Zn₂TaN₃ in Cmc2₁
functional: DD-RSH-CAM with spin-orbit coupling
calculated band gap: 4.02 eV
lab value: Zn2TaN3 (alloy, P63mc): band gap 2.4 eV (film, UV-Vis absorption)

CrTiTaO₆ in P4₂nm
functional: HSE06
calculated band gap: 3.55 eV

NaMo3Se3 in P63/m
functional: r2SCAN+rVV10
calculated band gap: 0.00 eV

Y₂PtSe in Cmcm
functional: HSE06
calculated band gap: 0.00 eV

SrLaZnRuO₆ in Pc
functional: HSE06
calculated band gap: 2.61 eV

Cu₂HgSiTe₃S in Cm
functional: r2SCAN+rVV10
calculated band gap: 0.21 eV

Sm₄N₂S₃ in C2/m
functional: HSE06
remark: 4f levels left out
calculated band gap: 2.12 eV

GdAl₂₂O₃₄ in P1̄
functional: r2SCAN
calculated band gap: 0.31 eV

NaSnSbTe3 in P3m1
functional: HSE06
calculated band gap: 0.78 eV

CeMg(PO₄)₂ in I4̄m2
functional: HSE06
calculated band gap: 3.42 eV

NaIrO3 in Cmcm
functional: r2SCAN
calculated band gap: 0.00 eV

Zn₃In₂Te₆ in R3
functional: r2SCAN+U
calculated band gap: 1.23 eV

CuMg₂InSe₄ in Cm
functional: r2SCAN+rVV10
calculated band gap: 0.25 eV

TlBS₂ in R3̄m
functional: r2SCAN
calculated band gap: 2.09 eV

Ta₃Cr₈Al in P3m1
functional: r2SCAN
calculated band gap: 0.00 eV

Ba₄Ge₂Te₅Se₃ in P1
functional: an optimally tuned hybrid with spin-orbit coupling
calculated band gap: 1.72 eV